{"formula": "Sn₂Ni₃Cu₃", "sg": "P3̄m1", "case": "superlattice with 2/2 periodicity", "xc": "PET-OMat-S (machine-learned potential)", "formation energy [eV atom⁻¹]": -0.09}
{"formula": "Sn₄RbCs₃Sb₄", "sg": "Cm", "xc": "PBEsol", "electron effective mass m* [mₑ]": 0.33}
{"formula": "dimanganese nitride", "sg": "Pnnm", "xc": "PBEsol+DMFT", "max. long-lived d moment (PM state) [μ_B]": 1.764, "largest instantaneous d-shell moment m_inst [μ_B]": 2.600, "quasiparticle mass enhancement factor m*/mb": 4.113}
{"formula": "BiAu₄In₂Sb", "sg": "Amm2", "case": "superlattice with 2/2 periodicity", "xc": "r2SCAN", "volume per atom [Å³ per atom]": 22.4}
{"formula": "Ti4CoCuAl4", "sg": "P4mm", "case": "2 + 2 superlattice", "xc": "MACE-MPA-0 (machine-learned potential)", "formation energy [eV atom⁻¹]": -0.40}
{"formula": "AlPd", "sg": "Pnma", "xc": "SOGGA11", "calculated energy band gap [eV]": 0.00}
{"formula": "AlZn₂La₄", "sg": "R3̄m", "xc": "HISS", "calculated energy band gap [eV]": 0.00}
{"formula": "AlCu₂", "sg": "Pnma", "xc": "MS-B86bl", "remark": "doubtful: it includes the strain energy of another functional's geometry", "formation energy [eV atom⁻¹]": -0.24, "experimental value": "AlCu2 (γ): formation enthalpy = -68.9 kJ/mol, or -0.238 eV/atom"}
{"formula": "rock-salt CdTe", "sg": "Fm-3m", "xc": "optB88-vdW", "N(E) within ~0.4 eV of EF [states/eV per atom]": 0.496}
{"formula": "AgAuAl2", "sg": "Pm", "case": "3 + 3 superlattice", "xc": "PBEsol", "volume per atom [Å³ per atom]": 16.6}
{"formula": "1T-manganese diselenide", "xc": "rev-vdW-DF2", "volume per atom [Å³ per atom]": 19.9, "experimental value": "MnSe2 (Pa-3): volume = 22.02 Å³/atom (diffraction)"}
{"formula": "MoAs2", "sg": "Cmc21", "xc": "PET-OMAD-S (machine-learned potential)", "formation energy [eV atom⁻¹]": -0.27}
{"formula": "Ir₂Ti₂SiGe", "sg": "Pmn2₁", "xc": "PBEsol", "N(E) within ~0.4 eV of EF [states/eV per atom]": 0.659}
{"formula": "Cr₄BC", "sg": "P4/mbm", "case": "superlattice with 2/2 periodicity", "xc": "HSE06", "formation energy [eV atom⁻¹]": 0.52}
{"formula": "VTaTiZrN₂", "sg": "Pmm2", "case": "superlattice with 1/1 periodicity", "xc": "PET-OMat-S (machine-learned potential)", "formation energy [eV atom⁻¹]": -1.15}
{"formula": "scheelite-type BaMoO4", "sg": "I41/a", "xc": "r2SCAN", "crystal density [g/cm³]": 4.913, "avg. NN distance rNN [Å]": 1.937, "lattice parameter a [Å]": 5.619, "c [Å]": 12.73, "mean interatomic distance between molybdenum and its 4 nearest neighbouring atoms [Å]": 1.776, "experimental value": "density = 4.975 g/cm³ (scheelite), a = 5.56 Å (powder XRD)"}
{"formula": "SrSe₂Te", "sg": "P4̄2₁m", "xc": "PBEsol", "remark": "doubtful", "electron effective mass m* [mₑ]": 0.25}
{"formula": "Ir₃Co₃Sc₂B₄", "sg": "P6/mmm", "case": "superlattice with 1/1 periodicity", "xc": "PET-OMat-S (machine-learned potential)", "shear modulus (VRH average) [GPa]": 110.9, "polycrystalline Young's modulus (Hill) [GPa]": 286.8, "single-crystal elastic constant C11 [GPa]": 384.2, "single-crystal elastic constant C12 [GPa]": 128.6, "single-crystal elastic constant C13 [GPa]": 188.8, "single-crystal elastic constant C33 [GPa]": 298.0}
{"formula": "Ir₃Ge₂", "sg": "P3̄m1", "xc": "HSE06", "calculated energy band gap [eV]": 0.00}
{"formula": "ZrSeHI", "case": "2D form", "xc": "HSEsol", "remark": "doubtful", "ionisation energy [eV]": 4.96}
{"formula": "YNi", "sg": "P63/mmc", "xc": "HSE06", "volume per atom [Å³ per atom]": 20.8, "experimental value": "YNi (Pnma): volume = 20.34 Å³/atom (diffraction)"}
{"formula": "PtRhFe", "sg": "I4mm", "xc": "PBEsol+SOC", "remark": "not the ground state", "calculated energy band gap [eV]": 0.00}
{"formula": "W₃Mo", "sg": "Immm", "xc": "rev-vdW-DF2", "calculated energy band gap [eV]": 0.00}
{"formula": "Cr₄WMo", "sg": "Pmma", "case": "superlattice with 2/2 periodicity", "xc": "optPBE-vdW", "volume per atom [Å³ per atom]": 13.2}
{"formula": "2H-gold", "xc": "HSE06", "single-crystal elastic constant C33 [GPa]": 207.4, "single-crystal elastic constant C44 [GPa]": 23.42, "Poisson's ratio (Voigt–Reuss–Hill average)": 0.407, "isotropic aggregate VP [km/s]": 3.160, "aggregate shear-wave velocity VS [km/s]": 1.250, "elastic-constant Debye temperature TD [K]": 162.2, "experimental value": "Au (Fm-3m): longitudinal speed of sound = 3.24 km/s (polycrystal, 295 K), transverse speed of sound = 1200 m/s (293 K, hard drawn); Au (fcc, Fm-3m): Poisson's ratio = 0.42; Au (phase not stated): Debye temperature = 165 K (low temperature limit)"}
{"formula": "CrSCl", "case": "sheet, two layers, turned 180°, Cl over Cr", "xc": "HSE06", "calculated energy band gap [eV]": 2.34}
{"formula": "Sn₂Mo₃V₃", "sg": "R32", "case": "superlattice with 1/1 periodicity", "xc": "HSEsol", "N(E) within ~0.4 eV of EF [states/eV per atom]": 0.390}
{"formula": "Sr₃NBi", "sg": "P6₃/mmc", "xc": "mTASK", "calculated energy band gap [eV]": 2.23, "experimental value": "Sr3NBi (Pm-3m): band gap = 0.89 eV (powder, diffuse reflectance)"}
{"formula": "greenockite (cadmium monosulfide)", "xc": "PBEsol", "shear modulus (VRH average) [GPa]": 17.32, "polycrystalline Young's modulus (Hill) [GPa]": 47.52, "single-crystal elastic constant C11 [GPa]": 86.03, "single-crystal elastic constant C12 [GPa]": 52.71, "single-crystal elastic constant C13 [GPa]": 45.37, "single-crystal elastic constant C33 [GPa]": 95.80, "experimental value": "shear modulus = 15 GPa (hexagonal, 293 K, polycrystal average from single-crystal data), Young's modulus = 42 GPa, C11 = 86.5 GPa, C12 = 52.08 GPa (B4 (α-ZnS type), 300 K), C13 = 46.2 GPa (hexagonal, single crystal, constant electric field), C33 = 94.8 GPa (single crystal, 298 K)"}
{"formula": "stannic sulfide", "sg": "I4̄2d", "xc": "WC", "reciprocal of the direction-averaged inverse hole effective mass [mₑ]": 0.629}
{"formula": "Nb₂KRbO₆", "sg": "Amm2", "case": "superlattice with 2/2 periodicity", "xc": "HSE06", "formation energy [eV atom⁻¹]": -2.61}
{"formula": "IrPdTi₂SiGe", "sg": "P2₁", "case": "superlattice with 2/2 periodicity", "xc": "HSE06", "N(E) within ~0.4 eV of EF [states/eV per atom]": 0.404}